Computed values

ordered Zr<sub>0.5</sub>Ti<sub>0.5</sub>SiO<sub>4</sub> (Immm) was studied in DFT-PBEsol, where its atomic volume equals 9.7 Å^3/atom. ordered Hf<sub>1.5</sub>Ti<sub>1.5</sub>Fe<sub>2</sub>Ni (I4/mmm) was studied in DFT-PBEsol, where its electronic density of states near the Fermi level (within about 0.4 eV) equals 0.854 states/eV per atom, its modulus of rigidity (Hill average) equals 55.51 GPa, its Hill Young's modulus E<sub>H</sub> equals 151.4 GPa, its highest Γ-point phonon frequency of the simulation cell equals 262.9 cm⁻¹, its mixing energy relative to Hf<sub>3</sub>Fe<sub>2</sub>Ni and Ti<sub>3</sub>Fe<sub>2</sub>Ni in the P4/mmm structure equals 28.85 meV atom⁻¹ and its Poisson's ratio (Voigt–Reuss–Hill average) equals 0.364. CSnTiZr (P-6m2) was studied in hybrid DFT (HSE06), where its calculated band gap equals 0.00 eV. Within BEEF-vdW, AlHfIrMg (F-43m) is found to have an atomic volume of 16.6 Å^3/atom. Within DFT-PBEsol, CaSn2S3 (I4/mmm) (+0.5% uniaxial strain along [100]) is found to have a c-axis length of 17.21 angstrom, a D<sub>calc</sub> of 4.408 g/cm³, a mean nearest-neighbour (NN) spacing of 2.826 angstrom, a d<sub>min</sub>(Ca–first shell) of 2.816 angstrom, a d<sub>max</sub> from Ca to its first coordination shell of 2.860 angstrom and a strain averaged over the two transverse directions of -0.148 %. Ag<sub>3</sub>Al<sub>4</sub>CuTa<sub>4</sub> (P2/m) was studied in DFT (r2SCAN), where its D<sub>calc</sub> equals 10.69 g/cm³, its mean nearest-neighbour (NN) spacing equals 2.649 angstrom, its lattice parameter along the a axis equals 5.119 angstrom, its lattice parameter b equals 5.188 angstrom, its c-axis length equals 7.130 angstrom and its ∠(a, c) of the conventional cell equals 90.58 degrees. CaSiF6 (Fm-3m) was studied in DFT (LDA) (remark: doubtful), where its hole effective mass (harmonic mean over directions) equals 4.342 m₀. Within vdW-DF-cx, delafossite CuO<sub>2</sub>Sc (R-3m) (-2.4% [0001] uniaxial strain) is found to have an atomic volume of 12.6 Å^3/atom. Experiment gives unstrained CuO2Sc (R-3m) a volume of 12.75 Å³/atom (diffraction). ordered Hf<sub>0.5</sub>Zr<sub>1.5</sub>Ge<sub>0.5</sub>Si<sub>0.5</sub> (C2) was studied in DFT (r2SCAN), where its average distance from Hf to its 15 nearest neighbors equals 3.220 angstrom and its average distance from Zr to its 15 nearest neighbors equals 3.221 angstrom. B<sub>5</sub>N<sub>4</sub>Sb (Imm2) was studied in DFT-PBEsol, where its ΔE<sub>f</sub> equals -0.35 eV/atom. Within RPA@r2SCAN, VTaCB (P-6m2) is found to have a ΔE<sub>f</sub> of -0.17 eV/atom. ClLaTe (Pnma) was studied in hybrid DFT (HSE06), where its calculated band gap equals 1.59 eV. B8 magnesium telluride (+1% equibiaxial strain in (0001)) was studied in DFT-PBEsol, where its E<sub>strained</sub> − E<sub>unstrained</sub> equals 1.617 meV atom⁻¹ and its mean in-plane stress σ<sub>∥</sub> (positive = tensile) equals 0.991 GPa. Na<sub>2</sub>O<sub>6</sub>SeSi (R3) was studied in DFT-PBEsol, where its ΔE<sub>f</sub> equals -1.71 eV/atom. Within r2SCAN+SOC, Fr<sub>2</sub>H<sub>4</sub>Mg (I4/mmm) is found to have a hole effective mass (harmonic mean over directions) of 0.971 m₀. Lu<sub>3</sub>MgO (Pm-3m) (+1% equibiaxial strain in (111)) was studied in DFT (r2SCAN), where its calculated band gap equals 0.00 eV.